rhombohedral AsSbI<sub>6</sub> (space group R3), 2D sheet, 2-layer-thick film by HSE06@PBE => valence band maximum below the vacuum level 6.34 eV
trigonal NbSSe (space group P-3m1) by PET-MAD-S 1.6 (machine-learned potential) (remark: doubtful: it includes the strain energy of another functional's geometry) => E<sub>f</sub> -1.08 eV atom⁻¹
TiNbO4 (space group Cmmm), (100) surface, 9.9 Å film by GGA-PBEsol => mean NN distance 1.917 Å, z<sub>max</sub> − z<sub>min</sub> of the slab's atomic positions 9.108 Å, minimum nearest-neighbour distance 1.814 Å
monoclinic ordered Al<sub>0.75</sub>Ga<sub>0.25</sub>N (space group Cm) by r2SCAN meta-GGA => reciprocal of the direction-averaged inverse hole effective mass 0.683 m_e, maximum zone-centre vibrational frequency of the computational cell 732.5 cm-1
ZrTiSi4 (space group Amm2), Ge substituting for Si (site 4 of 4), 1 in 20 by r2SCAN meta-GGA => substitution energy 0.19 eV
orthorhombic PtIrGeSi (space group Pmc2<sub>1</sub>), neutral N<sub>i</sub> center, calculated in a cell of 32 atoms by TPSS => average DOS within approximately ±0.4 eV of the Fermi level 0.198 states/eV per atom
rhombohedral ZrHfCN (space group R3m), (11-20) surface plane, slab thickness = 4.9 Å by vdW-DF => average DOS within approximately ±0.2 eV of the Fermi level 0.406 states/eV per atom
In2GaP2As (space group Imm2), (010) surface, 8.2 Å film by PBE0@PBE => electron affinity 3.39 eV
NaTl-type LiCd (space group Fd-3m), (111) surface, 7.6 Å film by GGA-PBEsol => γ<sub>surf</sub> 1.22 J/m2
orthorhombic Pd<sub>2</sub>ZnMn (space group Pmmm) by GGA-PBE => magnetic moment per atom 1.10 μB/atom
monoclinic LaCI (space group C2/m), 2D sheet, 1-layer-thick film by PBE+D3(BJ) => cleavage energy 0.25 J/m2
tetragonal TaAlPb<sub>2</sub>O<sub>6</sub> (space group P4/mmm) by GGA-PBE => cell length a 3.987 Å, lattice parameter c 7.907 Å
orthorhombic ordered In<sub>0.5</sub>Al<sub>0.5</sub>As<sub>0.25</sub>Sb<sub>0.75</sub> (space group Pmm2), Ti<sub>In</sub> center (next to 4 Sb), 25% Ti doping by r2SCAN meta-GGA => cell length a 4.337 Å, lattice parameter b 4.370 Å, lattice parameter c 12.72 Å, mean dopant-site bond length (CN = 4) 2.734 Å, ΔV<sub>atom</sub>/V<sub>atom</sub> -1.042 %
trigonal ordered Ta<sub>0.5</sub>Nb<sub>0.5</sub>N (space group P31m), neutral V<sub>Nb</sub> center (6-fold site), 36-atom simulation cell, with respect to the elemental phases by SevenNet-0 (machine-learned potential) => formation energy 2.64 eV
In3P2Sb (space group I-4m2), (100) surface, 8.6 Å film by GGA-PBEsol => valence band maximum below the vacuum level 4.71 eV
cubic aluminum antimonide (space group F-43m), (1 1 0) surface plane, slab thickness = 13.1 Å by r2SCAN meta-GGA => valence band maximum below the vacuum level 5.08 eV; vs lab value: ionisation energy 5.22 eV (single crystal, (110) face, 2e+17 carriers per cm³, 300 K, p-type, photoemission threshold)
orthorhombic silica (space group C222<sub>1</sub>), (1 1 0) surface plane, slab thickness = 13.2 Å by HSE06@PBE => calculated electronic band gap 3.71 eV; vs lab value: bulk SiO2 (phase not stated): band gap 8.95 eV
monoclinic PtSSe (space group P2<sub>1</sub>/m) by PBE+D3(BJ) => E<sub>f</sub> -0.41 eV atom⁻¹
WMo2Ge6 (space group C2/m), neutral Mo-on-Ge antisite (next to 5 Ge and 5 Mo), 27-atom cell by GGA-PBEsol => average DOS within approximately ±0.4 eV of the Fermi level 0.348 states/eV per atom
cubic Ga<sub>2</sub>InK (space group Fm-3m) by GGA-PBEsol => D<sub>calc</sub> 5.236 g cm⁻³, mean NN distance 3.115 Å, cell length a 7.193 Å, In–neighbour distance averaged over the 8 closest atoms 3.115 Å, Ga–neighbour distance averaged over the 8 closest atoms 3.115 Å
CoAl6, (100) film, about 9 Å thick ({310} on the underlying cubic axes), with Ru for the outermost Al by GGA-PBE (remark: doubtful) => average DOS within approximately ±0.2 eV of the Fermi level 0.477 states/eV per atom
tetragonal ordered PbS<sub>0.5</sub>Se<sub>0.5</sub> (space group P4/mmm), (1 1 0) surface plane, slab thickness = 11.9 Å by r²SCAN+rVV10 (remark: doubtful: it includes the strain energy of another functional's geometry) => γ<sub>surf</sub> 0.37 J/m2
ScGaAlN3 (space group I4mm), S substituting for N (next to 1 Al, 1 Ga and 4 Sc), under -2% of biaxial strain in the (001) plane, 16.7% S by revPBE => calculated largest eigenvalue gap in the neighborhood of the Fermi level 0.622 eV, calculated energy of the lowest unoccupied state relative to the highest occupied state 0.000 eV
hexagonal WTaN<sub>2</sub> (space group P-6m2) by vdW-DF-cx => average DOS within approximately ±0.2 eV of the Fermi level 0.417 states/eV per atom, mean Fermi speed 5.586 10⁵ m/s
In6As5P (space group Cm) by GGA-PBE => atomic volume 29.1 Å³/atom
VSnS2Se2 (space group Pm), sheet, 1 layer by DFT-LDA => average DOS within approximately ±0.2 eV of the Fermi level 0.503 states/eV per atom
trigonal AlZrN<sub>2</sub> (space group P-3m1), (10-10) surface plane, slab thickness = 7.8 Å by GGA-PBE => electron work function 3.87 eV
fcc copper by vdW-DF-cx => atomic volume 11.4 Å³/atom; vs lab value: volume 11.81 Å³/atom (diffraction)
orthorhombic ordered Ta<sub>0.5</sub>Nb<sub>0.5</sub>P (space group Imm2), (1 0 0) surface plane, slab thickness = 10.0 Å by GGA-PBEsol => electron work function 4.69 eV
orthorhombic SiS2 (space group Ibam), P substituting for S, 1 in 24 by PBE+D3(BJ) => cell length a 5.276 Å, lattice parameter b 9.715 Å, lattice parameter c 5.526 Å, mean dopant-site bond length (CN = 2) 2.236 Å, ΔV<sub>atom</sub>/V<sub>atom</sub> -0.413 %
tetragonal ordered Hf<sub>0.5</sub>Zr<sub>0.5</sub>SiO<sub>4</sub> (space group I-4m2) by DFT-LDA => atomic volume 10.6 Å³/atom
tetragonal CuW (space group P4/mmm), neutral V<sub>W</sub> center, 32-atom supercell at -3% (001) epitaxial strain by GGA-PBEsol => average DOS within approximately ±0.4 eV of the Fermi level 0.660 states/eV per atom